DFT results

Within SevenNet-0 (machine-learned potential), CuMoRu<sub>5</sub>W (Amm2) is found to have an E<sub>form</sub> of 0.0 eV/atom. Within DFT (PBEsol), isoferroplatinum (FePt<sub>3</sub>) (remark: not the ground state) is found to have a volume per atom of 14 Å³/atom. Experimentally, it has a volume of 14.42 Å³/atom (diffraction). Within PET-MAD-S 1.6 (machine-learned potential), GaPd<sub>5</sub> (P-62m) is found to have a volume per atom of 15 Å³/atom. Ag2In2Zr2TeSe5 (Pm) was studied in DFT-LDA (remark: doubtful: it includes the strain energy of another functional's geometry), where its E<sub>form</sub> equals -0.7 eV/atom. Within evGW0@r²SCAN, PbZrF<sub>6</sub> (lead hexafluorozirconate) (Fm-3m) is found to have a theoretical energy gap of 9.6 eV. Within HSEsol, Ge<sub>2</sub>HfN<sub>4</sub> (R3m) is found to have a theoretical direct gap E<sub>g</sub>,dir of 2.175 eV. AgAu<sub>2</sub>ScSi<sub>2</sub> (Amm2) was studied in hybrid DFT (HSE06), where its average DOS within approximately ±0.4 eV of the Fermi level equals 0.201 states/eV per atom. Within hybrid DFT (HSE06), GaIn<sub>4</sub>N<sub>5</sub> (C2/m) (lattice parameters set to Sc<sub>4</sub>GaN<sub>5</sub> values) is found to have a ⟨d<sub>NN</sub>⟩ of 2.177 Å and an In-site bond length averaged over the 6 nearest neighbours of 2.242 Å. Within DFT (r2SCAN), SbSiV (P4/nmm) (remark: doubtful) is found to have a phonon-limited basal-plane resistivity at 300 K of 18.45 uOhm cm, a ρ<sub>ph</sub>(300 K) along c of 27.99 uOhm cm, a λ<sub>e</sub>-ph of 0.067 and a 300 K electron mean free path of 25.76 nm. CdHg3S4 (P-43m) was studied in DFT (r2SCAN), where its Tr(κ<sub>L</sub>)/3 at 300 K equals 0.739 W/m-K and its lattice thermal conductivity (κ<sub>xx</sub> + κ<sub>yy</sub> + κ<sub>zz</sub>)/3 at 300 K with one isotope per element equals 0.742 W/m-K. Within DFT (PBEsol), Hf<sub>2</sub>N<sub>3</sub>Y (P-3m1) is found to have a bulk resistivity at room temperature of 13 uOhm cm. BrCLaN<sub>2</sub> (P2<sub>1</sub>/m) was studied in HISS, where its theoretical energy gap equals 5.1 eV. ZnS (P42/mnm) was studied in r²SCAN+D3(BJ)-ATM, where its volume per atom equals 20 Å³/atom. When ZnS (10-layer polytype, P63mc) is measured, the volume is 19.76 Å³/atom (diffraction). Within DFT (r2SCAN), CaH<sub>4</sub>NaRb (I4mm) is found to have a volume per atom of 19 Å³/atom. Within DFT (PBEsol), Co<sub>5</sub>IrTi<sub>2</sub> (Amm2) is found to have a lowest optical-branch frequency at the BZ center (negative for an imaginary mode) of 108.8 1/cm. Within hybrid DFT (HSE06), Cd<sub>5</sub>Ni<sub>4</sub>Pd<sub>2</sub>Zn (I4/mmm) (pressurized to 3 GPa) is found to have a theoretical energy gap of 0.0 eV. Within hybrid DFT (HSE06), AlAs<sub>2</sub>Ga<sub>3</sub>N<sub>2</sub> (P3m1) (remark: without LO-TO splitting) is found to have a highest-frequency Γ mode without LO–TO splitting of 655 1/cm. MgPb<sub>3</sub>Se<sub>3</sub>Te (R3m) (lattice parameters set to CdPb<sub>3</sub>Se<sub>3</sub>Te values) was studied in hybrid DFT (HSE06), where its ⟨d<sub>NN</sub>⟩ equals 2.704 Å and its Mg-site bond length averaged over the 3 nearest neighbours equals 2.579 Å. MgRh2O6 (P-31m) was studied in MACE-MPA-0 (machine-learned potential) (remark: without LO-TO splitting), where its highest-frequency Γ mode without LO–TO splitting equals 556 1/cm. Within r²SCAN+SOC, YPtInAl4 (P4/mmm) is found to have an E<sub>form</sub> of -0.7 eV/atom. Within SCAN0, AlCdInO<sub>4</sub> (Imma) is found to have a theoretical energy gap of 4.1 eV. Si<sub>2</sub>Sn<sub>3</sub> (Imm2) (+1% uniaxial deformation along [010], cell otherwise fixed) was studied in DFT-LDA, where its average DOS within approximately ±0.2 eV of the Fermi level equals 0.074 states/eV per atom. Rb3Sc2AlSb3H3 (R3) was studied in hybrid DFT (HSE06), where its theoretical energy gap equals 2.3 eV. V2Cr3 (I4/mmm) was studied in DFT (PBEsol), where its E<sub>form</sub> equals -0.1 eV/atom.